CdZnSSe (space group P3m1, trigonal) by GW (G0W0 from PBE) => calculated lowest direct bandgap 1.535 eV [experiment: Cd0.5Zn0.5S0.5Se0.5 (wurtzite, P63mc): band gap 2.43 eV (film, 300 K, optical transmission)]